Al2 Ga3 N6 Sc1 [P31m, #157] by GGA-PBE -> a-axis lattice constant 5.630 Å, unit cell dimension c 5.157 Å
Al1 C1 Hf1 Ta1 [P-3m1, #164] by GGA-PBE -> a-axis lattice constant 3.183 Å, unit cell dimension c 14.15 Å
SrCd [Pm-3m], Zr substituting for Sr, 12.5% Zr by r²SCAN -> a-axis lattice constant 3.963 Å, mean distance between the dopant and its 8 nearest neighbours 3.097 Å, volumetric strain based on volume per atom -5.672 %
O3 Si1 Sr1 [Pm-3m, #221], point defect Sb_Si, 1 of 8 replaced by r²SCAN -> a-axis lattice constant 3.733 Å, mean distance between the dopant and its 6 nearest neighbours 2.032 Å, volumetric strain based on volume per atom 5.896 %
Ba1 O6 Sb2 [P-31m, #162] by GGA-PBEsol -> a-axis lattice constant 5.335 Å, unit cell dimension c 5.750 Å; vs experiment: a = 5.304, c = 5.76 Å (294 K, diffraction)
ferroelectric LiTaO3 [R3c, #161] by r²SCAN -> a-axis lattice constant 5.137 Å, unit cell dimension c 13.82 Å, mass density 7.441 g/cc, average nearest-neighbor distance 1.941 Å, mean interatomic distance between tantalum and its 6 nearest neighbouring atoms 1.994 Å; vs experiment: a = 5.152, c = 13.778 Å (stoichiometric composition), density = 7.46 g/cm³ (trigonal (3m), single crystal)
NbW3Si3Ge [Pmm2] by GGA-PBEsol -> a-axis lattice constant 2.728 Å, cell parameter along the b axis 4.847 Å, unit cell dimension c 9.060 Å, mass density 11.11 g/cc, average nearest-neighbor distance 2.607 Å, mean interatomic distance between niobium and its 12 nearest neighbouring atoms 2.802 Å
Ge2 La1 Ni2 [I4/mmm, #139], point defect Fe_Ni, 1 of 10 replaced by GGA-PBEsol -> a-axis lattice constant 4.153 Å, unit cell dimension c 9.808 Å, mean distance between the dopant and its 4 nearest neighbours 2.376 Å, volumetric strain based on volume per atom 0.177 %